Simulation summary

Formula; Symmetry; System; Method; Average volume per atom [Å³/atom]; expt.
SnPtS4; P2/c, #13; -; r2SCAN+rVV10; 21; -
HfY2C2; P-3m1, #164; -; r2SCAN+D4; 18; -
CrVB2; Amm2, #38; -; DFT-r2SCAN; 9; -
Co3Ge2Sb; P6/mmm, #191; -; DFT-r2SCAN; 14; -
ScOBr; Pnma; -; r2SCAN+rVV10; 20; ScOBr (Pmmn): volume = 20.36 Å³/atom (293 K, diffraction)
CoAsS; Pbca, #61; -; DFT-r2SCAN; 15; CoAsS (Pca21): volume = 14.51 Å³/atom (diffraction)
YBO3; R-3c, #167; -; r2SCANh; 12; YBO3 (Cmcm): volume = 10.89 Å³/atom (diffraction)
Ti4CN3; Pm-3m, #221; -; DFT-r2SCAN; 10; -
Al3Ga3Os5Ru4Si9; P-1, #2; -; DFT-PBEsol; 14; -
MgB2C; Cmcm, #63; -; DFT-r2SCAN; 9; -
HfAs; R3m; -; r2SCAN+rVV10; 20; -
MgCdS2; I-42d; -; DFT-r2SCAN; 24; -
AuSbTe; C2/m, #12; -; r2SCAN+rVV10; 26; -
Li2MgTiO4; Pc; -; DFT-r2SCAN; 11; -
MgScAlTiO6; R3; -; DFT-r2SCAN; 10; -
PoSe2; P-3m1, #164; -; optB86b-vdW; 29; -
YTe3; I41/amd; -; r2SCAN+rVV10; 30; -
MoWC2; P-6m2, #187; -; DFT-r2SCAN; 10; -
CdGa4ON4; R3m; no spin; DFT-r2SCAN; 12; -
ZrBiYPbO6; P2/c, #13; -; r2SCAN+rVV10; 15; -
Cu2S; P6122, #178; -; DFT-HSE06; 18; Cu2S (P43212): volume = 15.02 Å³/atom (diffraction)
Ti2O3F2; I41/amd, #141; -; DFT-r2SCAN; 13; -
BeSc2B3; P6/mmm, #191; -; DFT-r2SCAN; 11; -
Ga2MnCo2O8; C2/m, #12; -; r2SCAN+U; 10; -